DFT results

Calculations on HfGeO4 (space group I41/a) with evGW0 yield a calculated band gap of 6.82 eV. With r²SCAN+rVV10, we obtain for orthorhombic K2PdP2 (space group Cmcm) a calculated band gap of 0.00 eV. Calculations on hexagonal MgMnVTe3 (space group P-6m2) with r²SCAN+rVV10 yield a calculated band gap of 0.95 eV. Calculations on monoclinic Ac4BiO4Br (space group C2/m) with r²SCANh yield a calculated band gap of 0.36 eV. Calculations on tetragonal TlLaTiO4 (space group P4/nmm) with r2SCAN yield a calculated band gap of 2.27 eV. With HSE06, we obtain for AgP4Br (space group P21) a calculated band gap of 1.15 eV. With r²SCAN+rVV10, we obtain for tetragonal Cs4Sn3I2Br10 (space group P4/m) a calculated band gap of 0.00 eV. With r²SCAN+rVV10, we obtain for orthorhombic AsO2 (space group Pnma) a calculated band gap of 4.49 eV. With r²SCAN+rVV10, we obtain for KSb2Se4 (space group P-1) a calculated band gap of 1.23 eV. With r²SCAN+rVV10, we obtain for monoclinic BeP2O6 (space group C2/c) a calculated band gap of 6.89 eV. With r2SCAN, we obtain for orthorhombic Cs2PdBiAs (space group Ama2) a calculated band gap of 1.01 eV. Calculations on CaCO3 (space group Pnma) with HSE06 yield a calculated band gap of 6.90 eV. With HSE06, we obtain for rhombohedral HfSeS (space group R-3m) a calculated band gap of 1.27 eV. With HSE06, we obtain for CaSiB2O6 (space group P1) a calculated band gap of 7.13 eV. With PBE, we obtain for monoclinic CuCr2O7 (space group C2/c) a calculated band gap of 0.70 eV. Calculations on rhombohedral Tm3Co4Ni3B2 (space group R3m) with PBE (remark: 4f levels left out) yield a calculated band gap of 0.00 eV. With HSE06, we obtain for AlPO4·6H2O (space group P63mc) a calculated band gap of 7.14 eV. Calculations on LiAsTeS (space group C2) with HSE06 yield a calculated band gap of 0.61 eV. With PBE, we obtain for arsenopyrite (FeAsS) a calculated band gap of 0.71 eV. Experimentally, FeAsS (P21/c) has a band gap of 0.78 eV. With PBE, we obtain for monoclinic Na2LiVO4 (space group Pc) a calculated band gap of 3.93 eV. Calculations on cubic AgHgI (space group F-43m) with HSE06+D3 yield a calculated band gap of 0.41 eV. Calculations on wolframite-type InTaO4 with HSE06 yield a calculated band gap of 5.34 eV. Calculations on tetragonal CuBeS2 (space group I-42d) with r2SCAN yield a calculated band gap of 0.00 eV. With HSE06, we obtain for monoclinic IrSi3As3 (space group Cm) a calculated band gap of 1.56 eV. As measured, it has a band gap of 1.2 eV (powder, diffuse reflectance).